When BaBe2FeO4 (P-62c) is calculated with PBE+U, the lattice constant a is 4.995 Å and the lattice constant c is 9.263 Å.
When HfTiSnSiO8 (I-4m2) is calculated with PBEsol, the lattice constant a is 6.497 Å, the lattice constant c is 6.441 Å, the density is 6.121 g/cm³, the mean distance to the nearest neighbour is 1.818 Å, the shortest distance from O to its first shell of neighbours is 1.638 Å and the longest distance from O to its first shell of neighbours is 1.924 Å.
When InGaAl2O6 (R3) (-0.8% uniaxial strain along [0001]) is calculated with PBE, the lattice constant a is 5.062 Å, the lattice constant c is 13.63 Å, the density is 5.510 g/cm³, the mean distance to the nearest neighbour is 1.928 Å, the shortest distance from Ga to its first shell of neighbours is 1.950 Å and the longest distance from Ga to its first shell of neighbours is 2.163 Å.
When SnSi3Ge4 (P-43m, cubic) is calculated with PBEsol, the lattice constant a is 5.689 Å, the density is 4.449 g/cm³ and the mean distance to the nearest neighbour is 2.447 Å.
We ran PBEsol on TaNbC2 (R-3m, rhombohedral) (uniaxial [11-20] strain of +2%) and found that its lattice constant a is 3.150 Å, its lattice constant c is 15.32 Å, its density is 11.14 g/cm³, its mean distance to the nearest neighbour is 2.214 Å, its shortest distance from Nb to its first shell of neighbours is 2.228 Å and its longest distance from Nb to its first shell of neighbours is 2.247 Å.
When Sr2HfFeO6 (Fm-3m) is calculated with LDA, the lattice constant a is 7.733 Å, the density is 7.261 g/cm³ and the mean distance to the nearest neighbour is 2.040 Å.
We ran PBE+D3(BJ) on ScAuH2F2 (R3m, rhombohedral) (at 4.5 gigapascals) and found that its lattice constant a is 3.244 Å, its lattice constant c is 24.10 Å, its density is 6.394 g/cm³, its mean distance to the nearest neighbour is 1.909 Å, its shortest distance from F to its first shell of neighbours is 1.832 Å and its longest distance from F to its first shell of neighbours is 2.333 Å.
We ran r²SCAN on RbCuO (I4/mmm, tetragonal) (I4/mmm starting geometry) and found that its lattice constant a is 9.495 Å, its lattice constant c is 5.824 Å, its density is 4.175 g/cm³, its mean distance to the nearest neighbour is 2.167 Å and its shortest distance from Cu to another atom is 1.827 Å. When RbCuO (I4/mmm) is measured, a = 9.541, c = 5.812 Å (diffraction).
When FePtNi (P3m1, trigonal) is calculated with PBEsol, the lattice constant a is 2.642 Å, the lattice constant c is 6.255 Å, the density is 13.60 g/cm³, the mean distance to the nearest neighbour is 2.513 Å, the shortest distance from Ni to its first shell of neighbours is 2.449 Å and the longest distance from Ni to its first shell of neighbours is 2.661 Å.
When YSc2N3 (P-3m1, trigonal) is calculated with PBE, the lattice constant a is 3.290 Å, the lattice constant c is 8.054 Å, the density is 4.857 g/cm³, the mean distance to the nearest neighbour is 2.311 Å, the shortest distance from N to its first shell of neighbours is 2.294 Å and the longest distance from N to its first shell of neighbours is 2.388 Å.
We ran PBEsol on rutile TiO2 (ε_biax = -1% in the (001) plane) and found that its lattice constant a is 4.552 Å, its lattice constant c is 2.967 Å, its density is 4.314 g/cm³, its mean distance to the nearest neighbour is 1.947 Å, its shortest distance from O to its first shell of neighbours is 1.947 Å and its longest distance from O to its first shell of neighbours is 1.957 Å. As measured, unstrained TiO2 (rutile, P42/mnm) has a = 4.594, c = 2.958 Å (298 K) and a density of 4.26 g/cm³ (white pigment).
When NbMn (Cmmm) is calculated with PBEsol, the lattice constant a is 3.112 Å, the lattice constant b is 4.461 Å, the lattice constant c is 4.043 Å, the density is 8.749 g/cm³ and the mean distance to the nearest neighbour is 2.551 Å.
We ran r²SCAN on Hf3ZrO8 (P1, triclinic) and found that its lattice constant a is 5.108 Å, its lattice constant b is 5.177 Å, its lattice constant c is 5.284 Å, its density is 9.092 g/cm³, its mean distance to the nearest neighbour is 2.070 Å and its shortest distance from O to its first shell of neighbours is 2.032 Å.
We ran r2SCAN+D3(BJ) on Au5HBr4 (I4/mmm, tetragonal) and found that its lattice constant a is 11.47 Å, its lattice constant c is 4.077 Å, its density is 8.082 g/cm³ and its mean distance to the nearest neighbour is 2.236 Å.
We ran PBEsol on GaVCGe (R3m, rhombohedral) and found that its lattice constant a is 3.217 Å, its density is 5.630 g/cm³ and its mean distance to the nearest neighbour is 2.018 Å.
We ran PBEsol on W3Mo2N5 (Amm2, orthorhombic) and found that its lattice constant a is 2.855 Å, its lattice constant b is 2.842 Å, its lattice constant c is 24.66 Å, its density is 13.50 g/cm³, its mean distance to the nearest neighbour is 2.165 Å and its shortest distance from N to its first shell of neighbours is 2.150 Å.
When NiPtCd2Al8 (P2/m, monoclinic) is calculated with PBEsol, the lattice constant a is 7.306 Å, the lattice constant b is 4.181 Å, the lattice constant c is 7.510 Å, the density is 5.325 g/cm³, the mean distance to the nearest neighbour is 2.470 Å and the β of the conventional cell is 109.2 °.
We ran rev-vdW-DF2 on WHfTe4 (P3m1, trigonal) (at 6 gigapascals) and found that its lattice constant a is 3.622 Å, its lattice constant c is 12.99 Å, its density is 9.817 g/cm³, its mean distance to the nearest neighbour is 2.775 Å, its shortest distance from Te to its first shell of neighbours is 2.738 Å and its longest distance from Te to its first shell of neighbours is 2.819 Å.
We ran PBE on AgInAu2Sn (P3m1, trigonal) (at 2 gigapascals) and found that its lattice constant a is 4.589 Å, its lattice constant c is 6.015 Å, its density is 11.13 g/cm³, its mean distance to the nearest neighbour is 2.785 Å, its shortest distance from Au to its first shell of neighbours is 2.753 Å and its longest distance from Au to its first shell of neighbours is 3.416 Å.
We ran PBEsol on Pb2HfSnO6 (Pmm2, orthorhombic) (uniaxial [100] strain of +1.6%) and found that its lattice constant a is 4.162 Å, its lattice constant b is 8.124 Å, its lattice constant c is 4.134 Å, its density is 9.592 g/cm³, its mean distance to the nearest neighbour is 2.133 Å and its shortest distance from Sn to its first shell of neighbours is 2.013 Å.
When Ga2AsSb (Pmm2, orthorhombic) (ε_biax = -1% in the (001) plane) is calculated with PBE, the lattice constant a is 4.198 Å, the lattice constant b is 12.64 Å, the lattice constant c is 6.013 Å, the density is 5.247 g/cm³, the mean distance to the nearest neighbour is 2.548 Å and the shortest distance from Sb to its first shell of neighbours is 2.634 Å.
When La3Ir8Ag (R3m, rhombohedral) (ε_biax = -0.75% in the (0001) plane) is calculated with PBEsol, the lattice constant a is 5.318 Å, the lattice constant c is 26.54 Å, the density is 15.81 g/cm³, the mean distance to the nearest neighbour is 2.763 Å, the shortest distance from La to its first shell of neighbours is 3.055 Å and the longest distance from La to its first shell of neighbours is 3.746 Å.
When InGa5P3As3 (P3m1, trigonal) (at 4.5 gigapascals) is calculated with PBE, the lattice constant a is 3.950 Å, the lattice constant c is 19.38 Å, the density is 4.952 g/cm³, the mean distance to the nearest neighbour is 2.384 Å, the shortest distance from As to its first shell of neighbours is 2.426 Å and the longest distance from As to its first shell of neighbours is 2.606 Å.
We ran r²SCAN on AuAg2Bi2 (Cmce, orthorhombic) (ε_biax = +2.4% in the (100) plane) and found that its lattice constant a is 10.49 Å, its lattice constant b is 8.963 Å, its lattice constant c is 5.087 Å, its density is 11.54 g/cm³, its mean distance to the nearest neighbour is 2.930 Å and its shortest distance from Ag to its first shell of neighbours is 2.882 Å.
We ran r²SCAN on cubic GeTe and found that its lattice constant a is 5.969 Å, its density is 6.254 g/cm³ and its mean distance to the nearest neighbour is 2.984 Å. When it is measured, a = 5.996 Å (rock salt) and the density is 6.16 g/cm³ (cubic, 298 K).
When HfW2Ti5C8 (C2/m, monoclinic) is calculated with r²SCAN, the lattice constant a is 20.33 Å, the lattice constant b is 3.090 Å, the lattice constant c is 5.351 Å, the density is 8.745 g/cm³, the mean distance to the nearest neighbour is 2.168 Å and the β of the conventional cell is 95.04 °.
When Na2CoGe2O6 (Fdd2, orthorhombic) is calculated with PBE+U, the lattice constant a is 7.500 Å, the lattice constant b is 21.96 Å and the lattice constant c is 7.754 Å.
When TaWN2 (Cm) (-0.8% biaxial strain in the (001) plane) is calculated with r²SCAN, the lattice constant a is 16.75 Å, the lattice constant b is 3.085 Å, the lattice constant c is 5.636 Å, the density is 13.44 g/cm³, the mean distance to the nearest neighbour is 2.010 Å and the shortest distance from Ta to its first shell of neighbours is 1.991 Å.
When Mg2CdZn3O6 (R3, rhombohedral) (uniaxial [0001] strain of -1.2%) is calculated with PBEsol, the lattice constant a is 5.760 Å, the lattice constant c is 15.52 Å, the density is 5.063 g/cm³, the mean distance to the nearest neighbour is 1.980 Å, the shortest distance from Cd to its first shell of neighbours is 2.156 Å and the longest distance from Cd to its first shell of neighbours is 2.201 Å.
We ran PBE on NaMn7O7F (P3m1) (-1.6% uniaxial strain along [0001]) (remark: not the ground state) and found that its lattice constant a is 3.474 Å, its lattice constant c is 21.49 Å, its density is 3.982 g/cm³, its mean distance to the nearest neighbour is 2.077 Å, its shortest distance from Mn to its first shell of neighbours is 2.055 Å and its longest distance from Mn to its first shell of neighbours is 2.131 Å.
When NbO2 (I4_1/amd, tetragonal) is calculated with PBEsol, the lattice constant a is 3.995 Å, the lattice constant c is 8.695 Å, the density is 5.978 g/cm³ and the mean distance to the nearest neighbour is 1.998 Å. Experiment gives NbO2 (tetragonal, I41/a) a density of 5.951 g/cm³ (298 K, X-ray density).
We ran PBE on Ag3Cu3N2 (P-4m2, tetragonal) (uniaxial [110] strain of +0.75%) and found that its lattice constant a is 4.096 Å, its lattice constant c is 8.153 Å, its density is 6.582 g/cm³, its mean distance to the nearest neighbour is 2.008 Å, its shortest distance from Cu to its first shell of neighbours is 1.897 Å and its longest distance from Cu to its first shell of neighbours is 2.048 Å.